Computed values

When Cs2TiNiH6 (space group P4/mmm) is calculated with r2SCAN+rVV10, the volume is 13.4 Å³/atom.

We ran r2SCAN on SrMgCd (space group P-62m) and found that its density is 4.08 g/cm³, its cohesive energy is 1.76 eV/atom and its states at Fermi level is 0.744 per eV per atom.

We ran PBEsol on CoAsO4 (space group No. 109) and found that its net moment is 0.00 μB/atom.

When LiSbS2 (space group No. 141) is calculated with HSE06, the net moment is 0.00 μB/atom.

We ran r2SCAN on LaThTaO6 (space group P321) and found that its volume is 14.8 Å³/atom.

When LaScS3 (space group No. 63) is calculated with r2SCAN, the volume is 22.3 Å³/atom.

We ran r2SCAN on LaBeC5 (space group Amm2) and found that its volume is 11.6 Å³/atom.

We ran r2SCAN+D4 on Bi2Po2Se (space group No. 166) and found that its computed band gap is 0.20 eV.

We ran r2SCAN on Cs4Cd3 (space group P63/m) and found that its net moment is 0.00 μB/atom.

When pyrite-type RhSe2 is calculated with r2SCAN, the net moment is 0.00 μB/atom.

When LiPt3B (space group No. 189) is calculated with r2SCAN, from the optical spectrum, the plasma energy of the free electrons is 5.24 eV.

We ran derived from G0W0@r2SCAN on GeTe (space group No. 31) (start: r²SCAN) and found that its computed mismatch between the G0W0 gap and 0.95 eV is 0.37 eV.

When SnS2 (space group No. 12) is calculated with a calculation of effective masses (r2SCAN on HSE06+D3's structure, without spin-orbit coupling), the hole mass in the lightest direction is 0.52 mₑ, the holes' distance to the next band at their edge is 0.70 eV, the electrons' least distance to the next band, among the states near their edge is 0.74 eV, the holes' least distance to the next band, among the states near their edge is 0.36 eV, the distance from the electrons' edge to the other spin's is 0.00 eV and the distance from the holes' edge to the other spin's is 0.00 eV.

Measurements on NdBO3 (Pnma) find a volume of 11.73 Å³/atom (diffraction). We ran r2SCAN, at 300 K with vibrations on orthorhombic NdBO3 and found that its volume at 300 K with vibrations by r2SCAN is 11.92 Å³ per atom.

We ran r2SCAN+rVV10 on Cs2Pt (space group P4/nmm) and found that its net moment is 0.00 μB/atom.

When AgAlTe2 (space group No. 115) is calculated with DD-r2SCANH with spin-orbit coupling, the excess of the least direct gap over the band gap by DD-r2SCANH is 0.00 eV.

When BaTaO2N (space group No. 26) is calculated with r2SCAN, the net moment is 0.00 μB/atom.

When Ti3ON (space group No. 160) is calculated with r2SCAN, the net moment is 0.00 μB/atom.

We ran r2SCAN on Co3RhP8 (space group No. 1) and found that its energy of formation is -0.55 eV/atom.

When Au2BrCl (space group No. 109) is calculated with HSE06, the computed least direct gap is 2.28 eV.

When geikielite (MgTiO3) (space group R-3) is calculated with HSE06, the net moment is 0.00 μB/atom.

We ran HSE06 on zircon ThGeO4 and found that its computed band gap is 5.84 eV.

When Sr3PbS4 (space group No. 123) is calculated with r2SCAN, the mean electron mass is 0.25 m_e.

When LiCm2HO3 (space group No. 71) is calculated with r2SCAN, the density is 11.53 g/cm³, the energy above competing phases is 9 meV/atom and the cohesive energy is 5.50 eV/atom.

When AcAu (space group No. 221) is calculated with PBEsol with the coupling to phonons, the Sommerfeld coefficient γ is 4.91 mJ/(mol K²).

We ran r2SCAN+rVV10 on TiNbCu2Ga4 (space group No. 139) and found that its energy of formation is -0.37 eV/atom.

We ran a learned potential, on a structure that the potential relaxed and DFT didn't on RbKSe (space group No. 189) and found that its volume by a learned potential, on a structure that it relaxed and DFT didn't is 35.43 Å³ per atom, its formation energy by a learned potential, on a structure that it relaxed and DFT didn't is -1.203 eV per atom and its energy above rivals by a learned potential, on a structure that it relaxed and DFT didn't is 68 meV per atom.

When Ti2TcB2 (space group No. 127) is calculated with phonons alone in r2SCAN, at 300 K, the mean free path of electrons at 300 K in r2SCAN is 20.2 nm.

Measurements on ZnS (R3m) find a volume of 19.85 Å³/atom (15-layer polytype, diffraction). When 15R-ZnS (space group R3m) is calculated with r2SCAN, the volume is 19.6 Å³/atom.

Experimentally, ThRu (Cmcm) has a formation enthalpy of -121.8 kJ/mol (orthorhombic, 298 K). When CrB-type ThRu is calculated with rev-vdW-DF2, the energy of formation is -0.51 eV/atom.

We ran r2SCAN+rVV10 on Tl4WMoO8 (space group No. 1) and found that its computed band gap is 3.37 eV.

We ran r2SCAN+rVV10 on BeP2O6 (space group No. 88) and found that its static permittivity is 4.0.